At the r2SCAN meta-GGA level, CuFeTi2 (P4/mmm, #123) shows an elastic constant C13 of 139.6 GPa, an elastic constant C33 of 213.0 GPa, an elastic constant C44 of 59.54 GPa, a VRH Poisson's ratio of 0.342, a longitudinal sound speed in the polycrystalline material of 6.163 km s⁻¹ and a transverse sound velocity v_t of the polycrystalline aggregate of 3.022 km s⁻¹.

At the rVV10 level, FeCuSb (P4/nmm, #129) shows an elastic constant C13 of 62.88 GPa, an elastic constant C33 of 163.1 GPa, an elastic constant C44 of 43.76 GPa, a largest local magnetic moment (spin contribution) of 2.407 μB, a MAE (positive for easy axis) of -0.164 meV per atom and a magnetocrystalline anisotropy energy density (positive for an easy axis) of -1.591 MJ/m³. Experimentally, it has an ordered moment of 1.5 μB (for Fe, neutron powder diffraction).

At the HISS level, Sr2AsI (R-3m, #166) shows an elastic constant C13 of 16.26 GPa, an elastic constant C33 of 43.44 GPa, an elastic constant C44 of 16.21 GPa, a VRH Poisson's ratio of 0.240, a longitudinal sound speed in the polycrystalline material of 3.497 km s⁻¹ and a transverse sound velocity v_t of the polycrystalline aggregate of 2.045 km s⁻¹.

At the r2SCAN meta-GGA level, Al7As4Sb3 (R3, #146) shows an elastic constant C13 of 32.69 GPa, an elastic constant C33 of 133.0 GPa, an elastic constant C44 of 34.58 GPa, a VRH Poisson's ratio of 0.253, a hardness (Vickers, empirical estimate) of 5.875 GPa and a longitudinal sound speed in the polycrystalline material of 5.447 km s⁻¹.

At the BEEF-vdW level, MnTi (P4/nmm, #129) (remark: doubtful: it relaxed to a cell whose proportions differ from the given one's by over 8%) shows an elastic constant C13 of 146.1 GPa, an elastic constant C33 of 159.3 GPa, an elastic constant C44 of 65.81 GPa, a VRH Poisson's ratio of 0.358, a longitudinal sound speed in the polycrystalline material of 6.061 km s⁻¹ and a transverse sound velocity v_t of the polycrystalline aggregate of 2.854 km s⁻¹.

According to DFT (PBEsol), HfAc2N2S2 (I4/mmm, #139) has an elastic constant C13 of 45.45 GPa, an elastic constant C33 of 181.6 GPa, an elastic constant C44 of 43.38 GPa, a VRH Poisson's ratio of 0.257, a longitudinal sound speed in the polycrystalline material of 4.853 km s⁻¹ and a transverse sound velocity v_t of the polycrystalline aggregate of 2.777 km s⁻¹.